## tetragonal NbMo2 in I4/mmm, (110)-oriented surface, slab thickness = 11.2 Å
HISS results
theoretical energy gap: 0.00 eV

## Zr2Pt3Se10 in C2/m
HSE06+D3(BJ) results
theoretical direct band gap: 1.090 eV
harmonic average of the effective mass of holes over crystal directions: 0.789 m₀

## In2Ga3P3As2 in Cm, Cd substituting for Ga (site 2 of 3), 1 in 9
LDA results
theoretical highest occupied to lowest unoccupied eigenvalue gap: 0.000 eV

## tetragonal Ca3LaSn12 in P4/mmm
r²SCAN results
cell parameter a: 4.760 angstrom
c: 18.95 angstrom

## trigonal MgZn2SeTe2 in P3m1, neutral H interstitial (H_i), 24 atoms per supercell
GGA-PBEsol results
remark: doubtful
total spin moment ms of the cell: 0.201 μ_B
largest local spin magnetic moment μ_spin: 0.028 μ_B

## monoclinic Hf2Se3 in Cc, S on the Se site (SSe) (site 3 of 6), substitution level 1/24
GGA-PBEsol results
substitutional energy: -0.64 eV

## monoclinic Mg3HfTiMnN6 in C2
r²SCAN results
longitudinal acoustic velocity (polycrystalline average): 8.313 km/s
isotropic aggregate VS: 5.090 km/s
θD from elastic constants: 775.9 K

## monoclinic Ag2SnSSe2 in Cm, Hg on the Ag site (HgAg), substitution level 1/12
LDA results
remark: doubtful: it includes the strain energy of another functional's geometry
substitutional energy: 0.08 eV

## monoclinic K4AgAuP2 in C2/m, neutral P vacancy (VP), 32-atom host supercell, chemical potentials taken from the elemental phases
r2SCAN+D3(BJ) results
formation enthalpy: 3.25 eV

## monoclinic KTcO3 in P2_1/m, (001)-oriented surface, slab thickness = 6.5 Å
BEEF-vdW results
valence band maximum below the vacuum level: 3.90 eV

## trigonal GaAl2P3 in P3m1, neutral Ga vacancy (VGa) (site 2 of 2), 48 atoms per supercell
GGA-PBEsol results
remark: doubtful: the moment doesn't fit the electron count, so bands are partly filled on this k-mesh
total spin moment ms of the cell: 1.218 μ_B
largest local spin magnetic moment μ_spin: 0.263 μ_B

## monoclinic MnRuIr4 in P2/m
r²SCAN results
theoretical energy gap: 0.00 eV

## hexagonal InSn3 in P6_3/mmc, (0001)-oriented surface, slab thickness = 8.2 Å
HSE results
E_vac − EF: 3.75 eV

## monoclinic Zn3Ta2O8 in C2/c
HSEsol+SOC results
theoretical width of the largest electronic gap close to EF: 5.353 eV
theoretical highest occupied to lowest unoccupied eigenvalue gap: 5.353 eV
measured: band gap = 4.5 eV (powder, UV-Vis diffuse reflectance)

## triclinic Li2TlMnBr6 in P-1, neutral Br vacancy (VBr) (site 2 of 3), 30-atom host supercell, chemical potentials taken from the elemental phases
GGA-PBEsol results
formation enthalpy: 1.05 eV

## rhombohedral MgLaAu4Zn2 in R-3m, neutral La vacancy (VLa), 32 atoms per supercell
GGA-PBEsol results
average DOS within approximately ±0.4 eV of the Fermi level: 0.405 states/eV per atom

## MnCo2Al3 in P4/mmm, (110) surface, 8.0 Å film
LDA results
remark: doubtful: it includes the strain energy of another functional's geometry
specific surface energy: 2.61 J/m2

## orthorhombic CoPd5 in Cmmm
r²SCAN results
mean atomic volume: 14.5 Å3/atom

## orthorhombic ordered InTe0.5S0.5 in Pmn2_1, (110)-oriented surface, slab thickness = 15.6 Å
GGA-PBEsol results
average nearest-neighbor distance: 2.614 angstrom
separation of the film's two opposite outermost atomic planes: 12.84 angstrom
minimum distance between any two atoms: 2.506 angstrom

## La4InTe3 in I4/mmm, (100) surface, 9.6 Å film
HSE12 results
average DOS within approximately ±0.2 eV of the Fermi level: 0.330 states/eV per atom

## cubic MgO2 (magnesium peroxide) in Pa-3, (110)-oriented surface, slab thickness = 5.1 Å
HSE results
valence band maximum below the vacuum level: 5.76 eV

## rhombohedral YSc3In4N8 in R3m
r²SCAN results
formation energy: -1.01 eV per atom

## Cs2NiCl5 in I4mm, (100) surface, 18.0 Å film
HISS results
electron affinity χ: 5.89 eV

## monoclinic Ti3MoN2 in C2/m, (100)-oriented surface, slab thickness = 12.7 Å
PET-MAD-S 1.6 (machine-learned potential) results
specific surface energy: 1.97 J/m2